r²SCAN+U predicts that tetragonal CdIn<sub>8</sub>Mn<sub>3</sub>O<sub>16</sub> (P-4m2, #115) (remark: the magnetic order is undecided) has a largest atomic moment of 4.16 μB, a magnetisation of 0.16 T and a lead of parallel spins over the best other order of -7 meV per magnetic atom.

r²SCAN+U predicts that orthorhombic Ac<sub>2</sub>Cu<sub>2</sub>O<sub>5</sub> (Ima2, #46) (remark: the magnetic order is undecided) has a largest atomic moment of 0.63 μB, a magnetisation of 0.09 T and a lead of parallel spins over the best other order of -90 meV per magnetic atom.

r²SCAN+U predicts that rhombohedral MgMnO<sub>8</sub>Ti<sub>3</sub> (R3m, #160) has a largest atomic moment of 3.97 μB, a magnetisation of 0.00 T and a lead of parallel spins over the best other order of -3 meV per magnetic atom.

r²SCAN+U predicts that orthorhombic VO (vanadium monoxide) (Cmcm, #63) has a largest atomic moment of 2.14 μB, a magnetisation of 0.00 T and a lead of parallel spins over the best other order of -463 meV per magnetic atom.

r²SCAN predicts that monoclinic Li<sub>5</sub>S<sub>5</sub>U (C2/m, #12) has a largest atomic moment of 1.17 μB, a magnetisation of 0.00 T and a lead of parallel spins over the best other order of -7 meV per magnetic atom.

r²SCAN+U predicts that monoclinic Bi<sub>2</sub>FeGaO<sub>6</sub> (Pc, #7) has a largest atomic moment of 3.92 μB and a lead of parallel spins over the best other order of -85 meV per magnetic atom.

HSE gives monoclinic B<sub>12</sub>CaEuN<sub>8</sub>O<sub>8</sub> (C2, #5) (remark: the magnetic order is undecided) a largest atomic moment of 6.81 μB, a magnetisation of 0.26 T and a lead of parallel spins over the best other order of 0.0 meV per magnetic atom.

r²SCAN gives tetragonal Ba<sub>3</sub>Ca<sub>4</sub>Cs (P4/mmm, #123) a largest atomic moment of 0.05 μB, a size of the spin polarisation at Fermi level of 25 % and a lead of parallel spins over the best other order of 10 meV per magnetic atom.

r²SCAN+rVV10 gives CuPt2O3 (Cccm) a largest atomic moment of 0.58 μB, a magnetisation of 0.00 T and a lead of parallel spins over the best other order of -35 meV per magnetic atom.

r²SCAN predicts that hexagonal PoO<sub>2</sub> (polonium dioxide) (P6<sub>3</sub>/mmc, #194) (remark: the magnetic order is undecided) has a largest atomic moment of 0.04 μB, a magnetisation of 0.02 T and a size of the spin polarisation at Fermi level of 82 %.

r²SCAN predicts that orthorhombic Fe<sub>2</sub>Pt<sub>3</sub> (Fdd2, #43) has a largest atomic moment of 3.36 μB, a magnetisation of 1.24 T, a size of the spin polarisation at Fermi level of 51 % and a lead of parallel spins over the best other order of 47 meV per magnetic atom.

r²SCAN gives tetragonal Ni<sub>4</sub>O<sub>8</sub>Tl (I4/m, #87) a largest atomic moment of 0.31 μB, a magnetisation of 0.09 T, a size of the spin polarisation at Fermi level of 100 % and a lead of parallel spins over the best other order of 7 meV per magnetic atom.

When MnAl2O4 (spinel, Fd-3m) is measured, the ordered moment is 3.3 μB (for Mn, neutron diffraction). r²SCAN+U predicts that orthorhombic MnAl<sub>2</sub>O<sub>4</sub> (manganese aluminate) (Pnma, #62) has a largest atomic moment of 4.20 μB, a magnetisation of 0.00 T and a lead of parallel spins over the best other order of -15 meV per magnetic atom.

r²SCAN predicts that cubic Ni<sub>6</sub>O<sub>8</sub>Si (Fm-3m, #225) has a largest atomic moment of 1.58 μB, a magnetisation of 0.00 T and a lead of parallel spins over the best other order of -147.8 meV per magnetic atom.

r²SCAN gives monoclinic O<sub>8</sub>Ti<sub>5</sub> (C2/m, #12) a largest atomic moment of 0.34 μB, a magnetisation of 0.00 T, a size of the spin polarisation at Fermi level of 0.00 % and a lead of parallel spins over the best other order of -7 meV per magnetic atom.

r²SCAN predicts that orthorhombic O<sub>16</sub>Ru<sub>7</sub>Ti (Immm, #71) has a largest atomic moment of 0.91 μB, a magnetisation of 0.09 T and a size of the spin polarisation at Fermi level of 2 %.

r²SCAN+U gives tetragonal As<sub>2</sub>NiO<sub>4</sub> (P4<sub>2</sub>/mbc, #135) a largest atomic moment of 1.70 μB, a magnetisation of 0.00 T and a lead of parallel spins over the best other order of -7 meV per magnetic atom.

r²SCAN+U predicts that NiScO3 (P21/c) has a largest atomic moment of 1.52 μB, a magnetisation of 0.24 T and a lead of parallel spins over the best other order of 17 meV per magnetic atom.

r²SCAN gives tetragonal ordered Sr<sub>0.5</sub>Ca<sub>0.5</sub>CoN (P4/mmm, #123) a largest atomic moment of 1.36 μB, a magnetisation of 0.00 T and a lead of parallel spins over the best other order of -326 meV per magnetic atom.

In experiments on NiTeO3 (Pnma), the ordered moment is 1.88 μB (for Ni, along b, 2.5 K, neutron powder diffraction). r²SCAN+U predicts that NiTeO3 (Pnma) has a largest atomic moment of 1.70 μB, a magnetisation of 0.00 T and a lead of parallel spins over the best other order of -23.9 meV per magnetic atom.

r²SCAN predicts that VCrAl2 (Fm-3m) has a largest atomic moment of 3.15 μB, a magnetisation of 0.10 T, a size of the spin polarisation at Fermi level of 50 % and a lead of parallel spins over the best other order of -248 meV per magnetic atom.

r²SCAN gives monoclinic Al<sub>3</sub>Mn<sub>4</sub>Si<sub>5</sub> (P2, #3) a largest atomic moment of 1.75 μB, a magnetisation of 0.00 T and a size of the spin polarisation at Fermi level of 0.00 %.

r²SCAN predicts that tetragonal CoFeNi<sub>2</sub> (P4/mmm, #123) has a largest atomic moment of 3.04 μB, a magnetisation of 1.60 T, a size of the spin polarisation at Fermi level of 54 % and a lead of parallel spins over the best other order of 127 meV per magnetic atom.

r²SCAN predicts that orthorhombic S<sub>3</sub>SrTa (Pnma, #62) has a largest atomic moment of 0.30 μB, a magnetisation of 0.00 T, a size of the spin polarisation at Fermi level of 0.00 % and a lead of parallel spins over the best other order of -5 meV per magnetic atom.

r²SCAN predicts that cubic Co<sub>7</sub>Fe<sub>8</sub>Pd (Pm-3m, #221) has a largest atomic moment of 3.12 μB, a magnetisation of 2.33 T, a size of the spin polarisation at Fermi level of 51 % and a lead of parallel spins over the best other order of 304 meV per magnetic atom.

r²SCAN+U gives monoclinic CoLiO4Si (C2) a largest atomic moment of 2.92 μB and a magnetisation of 0.00 T.

r²SCAN+rVV10 predicts that HfNbO4 (Cmmm) has a largest atomic moment of 0.46 μB, a magnetisation of 0.00 T and a lead of parallel spins over the best other order of -10 meV per magnetic atom.

r²SCAN+U predicts that orthorhombic Cs<sub>3</sub>MoO<sub>4</sub> (Pnma, #62) (remark: the magnetic order is undecided) has a largest atomic moment of 0.41 μB, a magnetisation of 0.06 T and a lead of parallel spins over the best other order of 0.0 meV per magnetic atom.

r²SCAN predicts that monoclinic CoFeSi<sub>2</sub> (P2<sub>1</sub>, #4) has a largest atomic moment of 0.74 μB, a magnetisation of 0.28 T, a size of the spin polarisation at Fermi level of 43 % and a lead of parallel spins over the best other order of 24 meV per magnetic atom.

r²SCAN gives tetragonal iron disilicide (remark: the magnetic order is undecided) a largest atomic moment of 0.18 μB, a magnetisation of 0.05 T, a size of the spin polarisation at Fermi level of 73 % and a lead of parallel spins over the best other order of 0.0 meV per magnetic atom.

In experiments on V2O3 (C2/c), the ordered moment is 1.2 μB (for V, neutron diffraction). r²SCAN predicts that orthorhombic V<sub>2</sub>O<sub>3</sub> (vanadium sesquioxide) (Pbcn, #60) has a largest atomic moment of 1.54 μB, a magnetisation of 0.96 T, a size of the spin polarisation at Fermi level of 100 % and a lead of parallel spins over the best other order of 10 meV per magnetic atom.

r²SCAN predicts that orthorhombic CrO<sub>5</sub>Y<sub>2</sub> (Pnma, #62) has a largest atomic moment of 1.54 μB, a magnetisation of 0.00 T and a lead of parallel spins over the best other order of -1 meV per magnetic atom.